Calculated properties

## Na₂In₂GeS₆ (space group #9), geometry optimized at the r²SCAN+rVV10 level
PBE0 results
calculated smallest direct band-gap energy E_g,dir: 4.08 eV
measured: band gap = 3.17 eV (powder, 298 K, UV-vis diffuse reflectance)

## LiBa₄Ta₃O₁₂ (space group #186)
B3LYP results
calculated smallest direct band-gap energy E_g,dir: 5.03 eV

## rhombohedral CsGeCl3 (space group R3m), on the r2SCAN+rVV10 structure
QSGW results
calculated smallest direct band-gap energy E_g,dir: 4.04 eV

## Pb₅S₂I₆ (space group #12), geometry optimized at the r²SCAN+rVV10 level
G₀W₀@HSE06 results
calculated smallest direct band-gap energy E_g,dir: 2.90 eV
measured: optical gap = 2.0 eV (approximate value, reflection spectra)

## CsB₃O₅ (space group #19), structure from r2SCAN relaxation
an optimally tuned hybrid with spin-orbit coupling results
calculated smallest direct band-gap energy E_g,dir: 9.38 eV
measured: optical gap = 7.42 eV (absorption edge)

## ordered Ba₀.₆Sr₀.₄TiO₃ (space group #12), structure from r2SCAN relaxation
CAM-B3LYP results
calculated smallest direct band-gap energy E_g,dir: 6.41 eV
measured: Ba0.6Sr0.4TiO3 (alloy, Pm-3m): smallest direct gap = 3.55 eV (film, optical transmission)

## LiCuVO₄ (space group #74)
B3LYP results
calculated smallest direct band-gap energy E_g,dir: 3.65 eV
measured: optical gap = 2.15 eV (single crystal, along b, ellipsometry on cooling)

## CsCdAuS2 (space group Cmme), on the r2SCAN+rVV10 structure
TASK results
calculated smallest direct band-gap energy E_g,dir: 3.75 eV

## zinc blende BeS, structure from r2SCAN relaxation
HLE17 results
calculated smallest direct band-gap energy E_g,dir: 6.79 eV

## CsSbS₂ (space group #14)
r2SCAN0 results
calculated smallest direct band-gap energy E_g,dir: 3.66 eV

## Ba₂SmInSe₅ (space group #36), geometry optimized at the r²SCAN+rVV10 level
B3LYP results
remark: 4f levels left out
calculated smallest direct band-gap energy E_g,dir: 2.27 eV

## Hg₃AsS₄Cl (space group #186), structure from r2SCAN relaxation
HISS results
calculated smallest direct band-gap energy E_g,dir: 3.14 eV

## InSb₂S₄Cl (space group #12), geometry optimized at the r²SCAN+rVV10 level
LC-ωPBE results
calculated smallest direct band-gap energy E_g,dir: 6.57 eV
measured: band gap = 1.8 eV (UV-vis diffuse reflectance)

## Li2MoO3(TeO3) (space group P21/c), on the r2SCAN structure
r2SCANh results
calculated smallest direct band-gap energy E_g,dir: 4.19 eV

## BaMn₂As₂ (space group #139), structure from r2SCAN relaxation
mBJ results
calculated smallest direct band-gap energy E_g,dir: 0.77 eV

## Sr2SnS3F2 (space group Pnma), on the r2SCAN structure
hybrid DFT (HSE06) results
calculated smallest direct band-gap energy E_g,dir: 3.21 eV

## Ag₂MoI₄O₁₄ (space group #15), structure from r2SCAN relaxation
CAM-B3LYP results
calculated smallest direct band-gap energy E_g,dir: 6.37 eV

## cubic perovskite CsCaCl3 (space group Pm-3m), on the r2SCAN+rVV10 structure
HSE06 with spin-orbit coupling results
calculated smallest direct band-gap energy E_g,dir: 7.01 eV

## NaBa₂Cu₃S₅ (space group #12), structure from r2SCAN relaxation
DD-RSH-CAM with spin-orbit coupling results
calculated smallest direct band-gap energy E_g,dir: 2.84 eV

## rhombohedral CsGeBr₃, geometry optimized at the r²SCAN+rVV10 level
G₀W₀@r2SCAN, plus r2SCAN's shift by spin-orbit coupling results
calculated smallest direct band-gap energy E_g,dir: 2.15 eV

## rutile-type MnF₂
BEEF-vdW results
calculated smallest direct band-gap energy E_g,dir: 2.77 eV
measured: band gap = 9.0 eV (rutile)

## rock salt LaN
r2SCANh results
calculated smallest direct band-gap energy E_g,dir: 0.75 eV

## β-SrCN₂
rev-vdW-DF2 results
calculated smallest direct band-gap energy E_g,dir: 3.98 eV

## monoclinic LaVO₄
r2SCAN+D4 results
calculated smallest direct band-gap energy E_g,dir: 4.04 eV

## orpiment (As2S3) (space group P21/c)
r2SCANh results
calculated smallest direct band-gap energy E_g,dir: 3.13 eV
measured: As2S3 (phase not stated): smallest direct gap = 2.9 eV (single crystal, optical absorption and reflectivity)

## Ag8GeS6 (space group Pna21), on the r2SCAN structure
LC-ωPBE results
calculated smallest direct band-gap energy E_g,dir: 6.38 eV
measured: band gap = 1.39 eV (single crystal, photocurrent quantum yield spectra)

## CeWO₄Cl (space group #7)
r2SCAN+D4 results
calculated smallest direct band-gap energy E_g,dir: 0.69 eV

## antifluorite K₂S, geometry optimized at the r²SCAN+rVV10 level
LAK results
calculated smallest direct band-gap energy E_g,dir: 2.97 eV

## Cd₂SnO₄ (space group #55)
DFT (r2SCAN) results
calculated smallest direct band-gap energy E_g,dir: 1.15 eV

## Rb₄Ge(P₂S₆)₂ (space group #15), geometry optimized at the r²SCAN+rVV10 level
r2SCAN0 results
calculated smallest direct band-gap energy E_g,dir: 4.12 eV

## Ag₂WO₄ (space group #34)
hybrid DFT (HSE06) results
calculated smallest direct band-gap energy E_g,dir: 3.33 eV
measured: optical gap = 3.22 eV (at an unstated temperature, on a commercial sample)

## Bi₂Hg₃S₂Cl₈ (space group #12)
B3LYP results
calculated smallest direct band-gap energy E_g,dir: 3.90 eV
measured: optical gap = 3.26 eV (at an unstated temperature, by optical measurement)